Simulation summary

Ti₂CoPt in P2/m, No. 10 by DFT-r2SCAN -> field gradient Vzz (Pt) -10.4 ×10²¹ V/m², field gradient's asymmetry (Pt) 0.97
NiB (110)/CoAsS (010) interface by r2SCAN+rVV10 (remark: this method failed a lab check: work of separation) -> work of separation 1.70 J/m²
KNa₃Au₂Sb₂ in Pm, No. 6, 197Au Mössbauer spectrum by r2SCAN+rVV10 -> quadrupole splitting (Au) -4.67 mm/s, field gradient Vzz (Au) -42.4 ×10²¹ V/m², field gradient's asymmetry (Au) 0.49
Sc₄MgIr₂Zn in R3̄m, No. 166 by DFT-r2SCAN -> field gradient Vzz (Ir) -1.78 ×10²¹ V/m², field gradient's asymmetry (Ir) 0.00
Co₃Ir₂Pt₂ in C2/m, No. 12 by DFT-r2SCAN -> field gradient Vzz (Ir) 2.85 ×10²¹ V/m², field gradient's asymmetry (Ir) 0.91, quadrupole coupling size (Ir) 56.1 MHz, highest NQR line (Ir) 31.7 MHz, field gradient Vzz (Pt) 6.28 ×10²¹ V/m², field gradient's asymmetry (Pt) 0.39
Mg₂IrAg in P4/mmm, No. 123, 193Ir Mössbauer spectrum by DFT-r2SCAN -> quadrupole splitting (Ir) -2.62 mm/s, field gradient Vzz (Ir) -17.0 ×10²¹ V/m², field gradient's asymmetry (Ir) 0.00
Mg₃PdAu in Cmcm, No. 63 by DFT-r2SCAN -> quadrupole coupling size (Au) 62.2 MHz, highest NQR line (Au) 31.1 MHz
AgCuMgF₆ in P3̄1c, No. 163, at 300 K by DFT-r2SCAN -> frequency below which heat is carried (50%) 57 cm-1, frequency below which heat is carried (90%) 205 cm-1
Bi₂₅GaO₃₉ in P1, No. 1, Mg_Ga, in the growth that favours it most by r2SCAN with HSE06 band edges (remark: further charges may be stable) -> formation energy with Fermi level in mid gap 0.91 eV
MgZrAuIn in Pmmm, No. 47 by DFT-r2SCAN -> field gradient Vzz (Au) 13.4 ×10²¹ V/m², field gradient's asymmetry (Au) 0.65, quadrupole coupling size (Au) 177 MHz, highest NQR line (Au) 94.8 MHz
Ca₆MgRh₂ in Immm, No. 71 by DFT-r2SCAN -> resistivity times mean free path along worst axis 47.2 ×10⁻¹⁶ Ω m²
BaMnAsO₆ in P312, No. 149 by DFT-HSE06 -> sizes of the largest moments within atomic spheres (Mn) 2.51 μB, sizes of the largest moments within atomic spheres (O) 0.15 μB
Sr₃CaZn₂ in P4mm, No. 99 by DFT-r2SCAN -> resistivity times mean free path along worst axis 57.3 ×10⁻¹⁶ Ω m², spin polarisation of current 1 %
Zn₄InAs₃ in R3̄m, No. 166, p-type transport by HSE06+SOC -> Seebeck coefficient at 600 K (doping 1e+21 per cm³) 8 μV/K
yttrium oxide fluoride in Pnma, No. 62, V_Y by r2SCAN with HSE06 band edges (remark: further charges may be stable) -> transition level above valence band (+2/+1) 1.14 eV, transition level below conduction band (+2/+1) 5.51 eV, transition level above valence band (+1/0) 1.26 eV, transition level below conduction band (+1/0) 5.40 eV, transition level above valence band (0/-2) 1.79 eV, transition level below conduction band (0/-2) 4.86 eV
Ba4Ga2O in P21/m by r2SCAN+rVV10 -> nearest neighbours (Ba–O) 2.44 Å, nearest neighbours (Ga–Ga) 2.52 Å
2H-silver aluminium oxide, electron carriers by r2SCAN+SOC -> highest power factor over relaxation time (900 K) 22 ×10¹⁰ W/(m K² s)
La₂Ni₁₂Cu₅ in R3̄m, No. 166 by r2SCAN+SOC -> magnetic anisotropy constant 0.23 MJ/m³, magnetic anisotropy energy 0.030 meV per magnetic atom
Sc₁₁Ir₄Ga₉ in Cmmm, No. 65 by DFT-r2SCAN -> field gradient Vzz (Ir) 29.8 ×10²¹ V/m², field gradient's asymmetry (Ir) 0.93, quadrupole coupling size (Ir) 588 MHz, highest NQR line (Ir) 334 MHz
HgVO3 in P-1 by r2SCAN+SOC -> undoped Seebeck coefficient (900 K) 450 μV/K
KHTeOF₄ in P2₁, No. 4 by DFT-r2SCAN -> rms displacement at 298 K (F, a) 0.183 Å, rms displacement at 298 K (F, b) 0.212 Å, rms displacement at 298 K (F, c) 0.189 Å
Y₅AuZn₄ in P4/mmm, No. 123 by DFT-r2SCAN -> field gradient Vzz (Au) -8.80 ×10²¹ V/m², field gradient's asymmetry (Au) 0.00, quadrupole coupling size (Au) 116 MHz, highest NQR line (Au) 58.2 MHz
L11 PtCu in R-3m by DFT-r2SCAN -> width of hyperbolic range 0.00 eV
CaAu₂GaAl in I4̄m2, No. 119 by DFT-r2SCAN -> field gradient Vzz (Au) -9.01 ×10²¹ V/m², field gradient's asymmetry (Au) 0.21
Co₂FePdSe₆ in R3, No. 146 by DFT-r2SCAN -> Curie Weiss temperature 57 K
tetragonal silver gallium disulfide, on the r2SCAN structure by r2SCAN with independent particles and G0W0's gap, where absorption reaches 1 per μm -> calculated optical gap 2.69 eV; vs experiment: band gap = 2.7 eV (300 K, thermal gap)
Y₃RuSi₃ in C2/m, No. 12 by DFT-r2SCAN -> states at Fermi level 0.46 per eV per atom, unenhanced Sommerfeld coefficient 7.49 mJ/(mol K²)
Zr2TiNb in P4/mmm by r2SCAN+SOC -> magnetic anisotropy constant -0.085 MJ/m³, magnetic anisotropy energy -0.022 meV per magnetic atom
antimony telluride iodide in C2/m, No. 12 by revTPSS -> formation energy -0.25 eV/atom; vs experiment: formation enthalpy = -55.9 kJ/mol, or -0.193 eV per atom (at 298 K, by electromotive force measurements)
alpha-germanium(II) telluride in R3m, No. 160 by SCAN -> bulk modulus 41 GPa; vs experiment: bulk modulus = 49.9 GPa
amorphous As17Sb13Se55.3Te14.7 by r2SCAN+D3 (remark: a learned potential made the glass; the network and its density may be an artifact of the potential) -> calculated gap without tail states 1.380 eV
Mn3Pd4Ag in Pmmm by r2SCAN+SOC -> magnetic anisotropy constant 0.28 MJ/m³, magnetic anisotropy energy 0.070 meV per magnetic atom, magnetic anisotropy field 1.5 T, magnetic hardness parameter 1.30, bound on the energy product 41 kJ/m³